Calculated properties

TiWGe2Si2 (P4mm, No. 99) by PBEsol -> resistivity times mean free path, ρλ (in the basal plane) 12.83 10⁻¹⁶ Ω m², resistivity times mean free path, ρλ (along c) 20.08 10⁻¹⁶ Ω m², Poisson's ratio (Hill average) 0.189, longitudinal speed of sound in a polycrystal 6.449 km/s, transverse speed of sound in a polycrystal 3.994 km/s, elastic Debye temperature 539.2 K
CrB-type calcium monosilicide, +1.6% biaxial strain in the (001) plane by PBEsol -> volume 23.6 Å³ per atom [experiment: unstrained CaSi (Cmcm): volume 24.22 Å³/atom (diffraction)]
NbMo2 (I4/mmm) by PBE (remark: without LO-TO splitting) -> top optical phonon 255 cm⁻¹
calcium molybdenum oxide (CaMoO4) (I41/amd, No. 141), on the lattice of CaCrO4 by r²SCAN -> calculated band gap 4.12 eV [experiment: unstrained CaMoO4 (I41/a): band gap 3.87 eV (powder, optical band gap)]
D022 niobium trialuminide (I4/mmm, No. 139) by WC -> density of states within about 0.2 eV of the Fermi level 0.134 states/eV per atom
In2La (P63/mmc, No. 194) by LDA -> calculated band gap 0.00 eV
germanium carbide (GeC) (R-3m, No. 166) by HSE06@PBE -> calculated smallest direct gap 2.647 eV
SnPdAuIn (P3m1, No. 156) by PBEsol -> volume 20.8 Å³ per atom
ScAlGaN3 (P3m1) by PBEsol (remark: without LO-TO splitting) -> top optical phonon 701 cm⁻¹
InBN2 (P-4m2, No. 115) by PBEsol -> elastic Debye temperature 650.2 K
bcc vanadium metal, +1% uniaxial strain along [001] by MEAM (force field) -> energy relative to the unstrained cell 0.644 meV/atom, uniaxial stress, positive in tension 1.475 GPa
CdPb3S4 (R-3m, No. 166) by PET-OMAD-S (machine-learned potential) -> bulk modulus 60 GPa
TaGa3 (I4/mmm) by optB88-vdW (remark: doubtful) -> mean Fermi velocity 3.676 10⁵ m/s
NaCaF3 (Pm-3m) by MS2 -> volume 17.1 Å³ per atom
InAl2P2As (I-4m2) by LDA -> calculated smallest direct gap 1.655 eV
In4As3N (P-43m) by PBEsol -> longitudinal speed of sound in a polycrystal 4.135 km/s, transverse speed of sound in a polycrystal 2.068 km/s, elastic Debye temperature 237.8 K